First-principles data

Formula & Symmetry & Case & Method & Remark & Result & experiment \\
\hline
TaNb$_{4}$C$_{5}$ & Immm & - & r2SCAN meta-GGA & - & bulk elastic modulus 318 GPa & - \\
K$_{3}$La$_{2}$Cd$_{4}$As$_{3}$Se$_{4}$ & P-3m1 & (01-15)-oriented surface & r2SCAN meta-GGA & - & specific surface energy 0.40 J/m² & - \\
SnO$_{2}$ & P2$_{1}$/c & - & G0W0 with spin-orbit coupling & - & computed bandgap 3.62 eV & SnO2 (rutile, P42/mnm): band gap = 3.8 eV (powder, UV-vis-NIR diffuse reflectance) \\
orthorhombic Th3UC4 & Cmmm, orthorhombic & (201) facet & r2SCAN meta-GGA & - & NH$_{3}$ adsorption energy ΔE$_{ads}$ in the molecular state from r2SCAN -0.60 eV & - \\
Ca$_{6}$MgCu$_{22}$ & Fm-3m & hydrogen interstitial & BEEF-vdW & in a cell of 29 atoms & E$_{b}$ of one added H atom 0.72 eV; volume change on inserting one H atom -5.2 Å^3 & - \\
Ba$_{2}$Cu$_{2}$HfS$_{5}$ & C2/m & - & r2SCAN meta-GGA & - & V/N 22.2 A^3/atom & - \\
ζ-Nb$_{2}$O$_{5}$ & - & - & r2SCAN meta-GGA & - & shear elastic modulus 63 GPa; elastic modulus 162 GPa & Nb2O5 (P2/m): shear modulus = 58.5 GPa (polycrystal, 295 K, sonic resonance); Nb2O5 (phase not stated): Young's modulus = 180 GPa (298 K) \\
B$_{2}$SeS & P-1 & - & HSE06 hybrid DFT & - & computed direct band gap 3.75 eV; computed E$_{gap}$ with SO coupling 3.53 eV; crystal density 3.10 g/cm^3; energy relative to competing phases 6 meV/atom & - \\
Y$_{2}$Sc$_{2}$O & P4/mmm & (110)-oriented surface & r²SCAN+rVV10 & - & specific surface energy 1.32 J/m² & - \\
Ag3TaS4 & P-43n & - & r2SCAN meta-GGA & - & V/N 22.3 A^3/atom & - \\
CH$_{2}$BPS & P3m1 & - & r²SCAN+rVV10 & - & V/N 11.9 A^3/atom & - \\
Hf$_{2}$Zr$_{3}$TaC$_{3}$N$_{3}$ & P2/m & - & r2SCAN meta-GGA & - & crystal density 10.23 g/cm^3; energy relative to competing phases 27 meV/atom; E$_{coh}$ per atom 7.71 eV atom⁻¹; total DOS at the Fermi energy 0.26 per eV per atom & - \\
TlAgMgCdSe$_{4}$ & I-4 & no spin & r2SCAN meta-GGA & - & V/N 28.4 A^3/atom & - \\
monoclinic Y$_{2}$O$_{3}$ & C2/m & - & DD-RSH-CAM with spin-orbit coupling & - & computed bandgap 6.91 eV & Y2O3 (Ia-3): band gap = 5.6 eV (approximate) \\
Fe2W2MoO12 & P21/c & - & r²SCAN+U & - & volumetric strain ΔV/V$_{0}$ due to filling with Li 2.2 %; mean lithium intercalation potential 2.98 V; decomposition energy after filling with lithium (negative if stable) 50 meV/atom; number of Li atoms inserted per formula unit 1; avg. E$_{bind}$ per interstitial Li atom 2.98 eV & - \\
CrNiP$_{2}$ & P6$_{3}$/mmc & - & r2SCAN meta-GGA & - & shear elastic modulus 88 GPa; elastic modulus 216 GPa & - \\
Rh$_{3}$GeBi & P-6m2 & - & r²SCAN+rVV10 & - & magnetic moment per atom 0.00 μB/atom & - \\
K$_{2}$Sn$_{3}$O$_{7}$ & P-1 & - & r²SCAN+rVV10 & - & magnetic moment per atom 0.00 μB/atom & - \\
AgHg$_{2}$AlO$_{4}$ & P-42$_{1}$c & - & r²SCAN+rVV10 & - & formation energy from the elements -1.22 eV atom⁻¹ & - \\
Rb$_{2}$PdTe$_{2}$ & Immm & - & QSGW with the vertex & - & QP energy gap at the vertex-corrected QSGW level 1.46 eV; E$_{g}$^dir (QSGW + vertex) 2.32 eV & - \\
V$_{3}$Ru$_{2}$Au$_{2}$ & I4/mmm & - & r2SCAN meta-GGA & - & formation energy from the elements -0.19 eV atom⁻¹ & - \\
Fe2Co2BAs2 & I4/m & - & r2SCAN meta-GGA & - & crystal density 7.80 g/cm^3; energy relative to competing phases 205 meV/atom; E$_{coh}$ per atom 4.44 eV atom⁻¹; total DOS at the Fermi energy 0.61 per eV per atom & - \\
SrCu2Al & R-3m & (10-14) surface & r2SCAN meta-GGA & - & specific surface energy 0.97 J/m² & - \\
Ti2TcBe & P4/mmm & (103) surface & r2SCAN meta-GGA & - & specific surface energy 2.58 J/m² & - \\
Th$_{2}$FeNiSb$_{2}$ & I-42d & - & r²SCAN+rVV10 & - & magnetic moment per atom 0.00 μB/atom & - \\
Mn$_{2}$Co$_{4}$AlSb & I4$_{1}$/amd & elements: metals & r2SCAN meta-GGA & - & formation energy E$_{f}$ of the most favorable swap defect between two different elements 0.07 eV & - \\
MgBeSe$_{2}$ & I-42d & - & r²SCAN+rVV10 & - & formation energy from the elements -1.16 eV atom⁻¹ & - \\
NdPtSn & P-62m & - & r2SCAN meta-GGA & - & V/N 23.0 A^3/atom & - \\
Zn2Fe3RhO8 & R-3m & gap: HSE06, wavelength: 589, thickness: 500 & an independent-particle absorption spectrum (r²SCAN+U, shifted to HSE06's gap) & - & computed optical absorption edge minus bandgap 0.02 eV; n(589 nm) 2.39; double refraction for 589 nm light 0.143 & - \\
BaSi$_{2}$O$_{5}$ & Pnma & - & HSE06 hybrid DFT & - & computed direct band gap 6.75 eV; crystal density 3.72 g/cm^3; energy relative to competing phases -3 meV/atom & density = 3.7 g/cm³ (sanbornite (β, orthorhombic)) \\
Ag & P-31m & - & r²SCAN+rVV10 & - & shear elastic modulus 23 GPa; elastic modulus 65 GPa & Ag (Fm-3m): shear modulus = 29 GPa (polycrystal, cast block, average over directions, torsion), Young's modulus = 83 GPa (polycrystal, annealed, commercial purity) \\
TiWMn$_{2}$Fe$_{2}$Si$_{2}$ & I-42d & (112)-oriented surface, no spin & r2SCAN meta-GGA & - & specific surface energy 3.44 J/m² & - \\